{"compound": "CaSiF6", "space_group": "R-3, no. 148", "method": "PET-MAD-S 1.6 (machine-learned potential)", "volume [Å³/atom]": 13.4}
{"compound": "V3MoO8", "space_group": "P2/m, no. 10", "method": "DFT (PBEsol)", "volume [Å³/atom]": 10.0}
{"compound": "Al7Cu2Pt5", "space_group": "Cmmm, no. 65", "method": "BEEF-vdW", "E_f [eV/atom]": -0.73}
{"compound": "ZnHg5Se5Te", "space_group": "Pmm2, no. 25", "method": "DFT (r2SCAN)", "lattice parameter a [angstrom]": 4.349, "unit cell dimension b [angstrom]": 4.373, "c-axis length [angstrom]": 18.57, "ρ_calc [g/cm^3]": 7.479, "average nearest-neighbor distance [angstrom]": 2.649}
{"compound": "MgPbSSe", "space_group": "R3m, no. 160", "system": "at 4 GPa", "method": "DFT (r2SCAN)", "lattice parameter a [angstrom]": 3.922, "c-axis length [angstrom]": 79.63, "ρ_calc [g/cm^3]": 6.434, "average nearest-neighbor distance [angstrom]": 2.755, "min. Pb–1NN distance [angstrom]": 2.878, "longest center-to-vertex distance in the Pb coordination polyhedron [angstrom]": 2.990}
{"compound": "MoSeTe", "space_group": "P-3m1, no. 164", "method": "r2SCAN+D3(BJ)", "total-energy difference E − E_P1 [meV/atom]": -47.88}
{"compound": "Ga3ZnFe4", "space_group": "R-3m, no. 166", "system": "[1-100] axis strained uniaxially by -1.6%", "method": "PBEsol+DMFT", "largest local d moment surviving at long times in the paramagnet [μ_B]": 1.043, "maximum instantaneous local moment of a d shell [μ_B]": 1.930, "quasiparticle mass enhancement": 2.191}
{"compound": "high-temperature hexagonal Al2BaO4", "system": "uniaxial strain ∥ [0001]: +2.4%, transverse dimensions constant", "method": "PET-MAD-S 1.6 (machine-learned potential)", "E(ε) − E(0) [meV/atom]": 5.745, "uniaxial stress (+ tensile, − compressive) [GPa]": 5.061}
{"compound": "Ga2Ti6P", "space_group": "P-62m, no. 189", "method": "PET-OMat-S (machine-learned potential)", "volume [Å³/atom]": 16.1}
{"compound": "Cr2Ti4W2Ta", "space_group": "C2/m, no. 12", "method": "MACE-MPA-0 (machine-learned potential)", "minimum optical phonon frequency ω_min at the Γ point (imaginary modes negative) [cm^-1]": 101.6}
{"compound": "K2NiF4-type Ca2GeO4", "space_group": "I4/mmm", "system": "+1% uniaxial strain along [110]", "method": "hybrid DFT (HSE06)", "volume [Å³/atom]": 11.7, "experiment": "unstrained Ca2GeO4 (Pnma): volume 14.46 Å³/atom (295 K, diffraction)"}
{"compound": "HgPdZrMg", "space_group": "F-43m, no. 216", "method": "vdW-DF-cx", "volume [Å³/atom]": 18.4}
{"compound": "ZnMg4SeTe4", "space_group": "Cm, no. 8", "system": "under biaxial strain of +0.75% in the (001) plane", "method": "PBEsol+D4", "me* [m_e]": 0.15}
{"compound": "Cr2VTiN4", "space_group": "Pmmm, no. 47", "system": "at 6 GPa", "method": "LAK", "near-Fermi-level density of states (DOS, window half-width ≈ 0.2 eV) [states/eV per atom]": 0.455, "spin polarization ratio near the Fermi energy [%]": 5.51, "maximum local spin moment [μ_B]": 2.680}
{"compound": "In3S4", "space_group": "C2/m", "method": "PET-OMat-S (machine-learned potential)", "E_f [eV/atom]": -0.49}
{"compound": "MoHfN2", "space_group": "P-6m2, no. 187", "system": "under biaxial strain of -1.5% in the (10-10) plane", "method": "DFT (r2SCAN)", "near-Fermi-level density of states (DOS, window half-width ≈ 0.2 eV) [states/eV per atom]": 0.360, "E(ε) − E(0) [meV/atom]": 6.575, "mean in-plane normal stress in the tension-positive convention [GPa]": -6.145}
{"compound": "IrCoTi2Ge2", "space_group": "Pmc21, no. 26", "method": "DFT (PBEsol)", "elastic-constant Debye temperature TD [K]": 409.0}
{"compound": "Al2InP3", "space_group": "C2/m, no. 12", "system": "at 0.5 GPa", "method": "DFT (r2SCAN)", "remark": "doubtful", "me* [m_e]": 0.24}
{"compound": "Zr3TiO8", "space_group": "I-42m", "system": "-0.8% biaxial strain in the (001) plane", "method": "hybrid DFT (HSE06)", "theoretical min. direct gap [eV]": 5.322, "direction-averaged hole mass mh (harmonic mean) [m_e]": 1.575}
{"compound": "Bi4SeSTe4", "space_group": "Pm, no. 6", "method": "HSE06+D3", "average distance from the Bi site to its first coordination shell [angstrom]": 3.053}
{"compound": "chalcopyrite GaAgS2", "space_group": "I-42d, no. 122", "system": "under biaxial strain of -1.6% in the (110) plane", "method": "DFT (r2SCAN)", "remark": "doubtful: two programs disagree under PBEsol", "E(ε) − E(0) [meV/atom]": 3.805}
{"compound": "C10H14O4Pt", "space_group": "P-1", "system": "-2.4% biaxial strain in the (001) plane", "method": "r2SCAN+D3(BJ)", "remark": "doubtful", "direction-averaged hole mass mh (harmonic mean) [m_e]": 1.911}
{"compound": "Hg2Pd4Mg3", "space_group": "P-3m1, no. 164", "method": "hybrid DFT (HSE06)", "theoretical VBM–CBM gap [eV]": 0.00}
{"compound": "RhNiCo8Ir2", "space_group": "C2, no. 5", "method": "PET-OMat-S (machine-learned potential)", "Voigt–Reuss–Hill shear modulus [GPa]": 96.16, "Hill Young's modulus EH [GPa]": 240.3, "Poisson's ratio (Hill)": 0.250, "longitudinal sound speed in the polycrystalline material [km/s]": 4.936, "transverse elastic wave velocity in the polycrystal [km/s]": 2.852, "elastic-constant Debye temperature TD [K]": 412.7}
{"compound": "SnRb2H5F", "space_group": "I4mm, no. 107", "method": "AM05", "minimum optical phonon frequency ω_min at the Γ point (imaginary modes negative) [cm^-1]": 56.46}
{"compound": "Mg7Se5Te2", "space_group": "R3m, no. 160", "method": "DFT (r2SCAN)", "theoretical min. direct gap [eV]": 2.203}
{"compound": "moganite (SiO2)", "space_group": "C2/c", "system": "-0.8% biaxial strain in the (010) plane", "method": "HSE06+BSE", "electron–hole binding energy of the lowest direct excitonic state [eV]": 1.082, "n(589 nm) with excitonic effects": 1.609, "experiment": "unstrained SiO2 (tridymite): refractive index 1.47 (at 589 nm); unstrained SiO2 (α-quartz, P3121): exciton binding energy 0.6 eV (single crystal, approximate, absorption edge minus first exciton peak)"}
{"compound": "hexagonal LiO", "space_group": "P63/mmc, no. 194", "system": "[1-100] axis strained uniaxially by +0.75%", "method": "DFT (r2SCAN)", "volume [Å³/atom]": 7.9, "experiment": "unstrained LiO (P63/mmc): volume 8.37 Å³/atom (diffraction)"}
{"compound": "InAg3P2O8", "space_group": "C2/m, no. 12", "system": "under biaxial strain of +1.5% in the (001) plane", "method": "DFT (PBEsol)", "remark": "doubtful", "direction-averaged hole mass mh (harmonic mean) [m_e]": 4.507}
{"compound": "HgV2Tb2", "space_group": "P2/m, no. 10", "method": "DFT (PBE)", "lattice parameter a [angstrom]": 4.178, "unit cell dimension b [angstrom]": 3.378, "c-axis length [angstrom]": 8.246, "lattice parameter β (conventional cell) [deg]": 104.5}
{"compound": "Sn2BO3Br", "space_group": "P321", "method": "hybrid DFT (HSE06)", "theoretical VBM–CBM gap [eV]": 3.35}
{"compound": "chalcopyrite AlCuS2", "system": "under biaxial strain of -1% in the (110) plane", "method": "DFT (PBEsol)", "median of the energy distribution of optical transitions [eV]": 5.937, "E(ε) − E(0) [meV/atom]": 1.870, "mean in-plane normal stress in the tension-positive convention [GPa]": -1.584}